Computed values

[PBE+D3(BJ)] SrHgPBr [Pmm2, orthorhombic], -2% uniaxial strain along [010]: energy difference ΔE with respect to the unstrained lattice = 1.649 meV/atom, σ (uniaxial, tension positive) = -0.882 GPa
[GW (G0W0 from PBE)] SnSiO4 [Cmmm, orthorhombic]: theoretical smallest direct gap = 4.145 eV
[DFT-PBE] Ba2NF [P-3m1, trigonal], +3% biaxial strain in the (0001) plane: lattice strain perpendicular to the (0001) planes = -0.907 %
[PW91] AgO2 [P4_2/mnm, tetragonal]: V/N = 15.9 Å3/atom
[optB88-vdW] Ti5Nb [Pmmm, orthorhombic], +2.4% biaxial strain in the (010) plane, other dimensions held: density of states N(E) averaged over approximately EF ± 0.2 eV = 1.931 states/eV per atom, ⟨σ∥⟩ (tension positive) = 5.501 GPa
[DFT-PBE] β-Si3N4 [P6_3/m, hexagonal], -1% biaxial strain in the (0001) plane: orientationally averaged effective hole mass (harmonic average) = 1.003 m_0, ⟨σ∥⟩ (tension positive) = -5.546 GPa
[DFT-PBEsol] TiCrN [P3m1]: V/N = 10.6 Å3/atom
[DFT (LDA)] ZrIr4Zn [F-43m, cubic], at 6 GPa: unit-cell parameter a = 7.197 Å, density = 16.49 g cm⁻³, mean distance to the closest neighbouring atom = 2.684 Å, shortest Zn–neighbor distance in the first coordination shell = 2.982 Å, maximum first-shell bond length around zinc = 3.116 Å, volumetric strain = -2.105 %
[MACE-MPA-0 (machine-learned potential)] Cu5CoSn2 [Pmm2, orthorhombic]: K0 = 117 GPa
[r2SCAN+D4] SrCaC2O6 [Pmc2_1, orthorhombic], +2.25% biaxial strain in the (001) plane: effective mass of electrons = 1.13 m_0
[PBE+U] CaCo3VO8 [R-3m, rhombohedral]: formation energy from the elements = -1.89 eV per atom
[DFT-PBEsol] CuCo2O3 [P3m1, trigonal], at 16 GPa: V/N = 9.9 Å3/atom
[DFT (LDA)] Zr9Nb [P-6m2, hexagonal], at 10 GPa: V/N = 19.6 Å3/atom
[MACE-MPA-0 (machine-learned potential)] GaAlBP3 [C222_1, orthorhombic]: lowest Γ-point phonon frequency excluding acoustic modes (imaginary reported as negative) = 99.18 cm^-1
[DFT-PBEsol] Sc2BN3 [P6_3mc, hexagonal]: V/N = 11.6 Å3/atom
[PET-MAD-S 1.6 (machine-learned potential)] Cd3Mg5S8 [P3m1]: lowest Γ-point phonon frequency excluding acoustic modes (imaginary reported as negative) = 24.58 cm^-1
[DFT (LDA)] Cs2TeSe2 [Cmc2_1, orthorhombic], +0.8% uniaxial strain along [010]: effective mass of electrons = 0.55 m_0
[PET-OMat-S (machine-learned potential)] Ta3W2C5 [R-3m, rhombohedral], +5.4% shear strain between [1-100] and [11-20]: energy difference ΔE with respect to the unstrained lattice = 16.66 meV/atom, τ_shear = 8.951 GPa
[WC] LaScSi2O7 [C2, monoclinic], at 4 GPa: theoretical energy band gap = 4.80 eV
[PET-MAD-S 1.6+D3(BJ) (machine-learned potential)] MgZnH2F2 [Cmmm, orthorhombic]: V/N = 10.4 Å3/atom
[PET-OMAD-S (machine-learned potential)] K [Im-3m]: V/N = 70.5 Å3/atom [experimental value: volume = 75.62 Å³/atom (diffraction)]
[DFT-PBEsol] BaAl2B2O7 [R32, rhombohedral], -3% biaxial strain in the (0001) plane: theoretical energy band gap = 4.61 eV [experimental value: unstrained BaAl2B2O7 (R32): optical gap = 6.19 eV]
[PW91] Zn2NCl, freestanding sheet: theoretical smallest direct gap = 0.566 eV
[PET-OMAD-S (machine-learned potential)] WTiO4 [Cmmm, orthorhombic] (remark: without LO-TO splitting): highest phonon wavenumber at q = 0 (without LO–TO splitting) = 696 cm^-1
[PET-MAD-S 1.6 (machine-learned potential)] Y2Ga5N7 [R-3m, rhombohedral]: lowest Γ-point phonon frequency excluding acoustic modes (imaginary reported as negative) = -72.02 cm^-1
[LDA (VWN)] ScN [P63mc], on the lattice of InN: theoretical energy band gap = 2.72 eV [experimental value: unstrained ScN (Fm-3m): band gap = 0.9 eV]
[DFT-PBEsol] InAl2As3 [P3m1, trigonal], +2.4% uniaxial strain along [0001]: average lateral strain = -0.508 %
[DFT-PBEsol] Ca2ZrSnO6 [P4/mmm, tetragonal]: density = 4.812 g cm⁻³, mean distance to the closest neighbouring atom = 2.180 Å, unit-cell parameter a = 4.065 Å, unit-cell parameter c = 8.062 Å, average Ca-site bond length (12 nearest neighbors) = 2.867 Å
[DFT-PBEsol] C54-TiSi2, +1% uniaxial strain along [001]: density of states N(E) averaged over approximately EF ± 0.2 eV = 0.371 states/eV per atom, energy difference ΔE with respect to the unstrained lattice = 1.608 meV/atom, σ (uniaxial, tension positive) = 4.001 GPa
[MACE-MPA-0 (machine-learned potential)] TiV2NbO8 [C2/m, monoclinic], +1.6% biaxial strain in the (010) plane: V/N = 11.3 Å3/atom
[HSEsol] HfZrO4 [I4_1md, tetragonal] (remark: doubtful: it includes the strain energy of another functional's geometry): energy difference ΔE with respect to the P-4m2 ordered configuration = -0.548 meV/atom
[PET-OMat-S (machine-learned potential)] Co4HfZrSi4 [C2/m, monoclinic], +0.75% uniaxial strain along [001]: V/N = 13.5 Å3/atom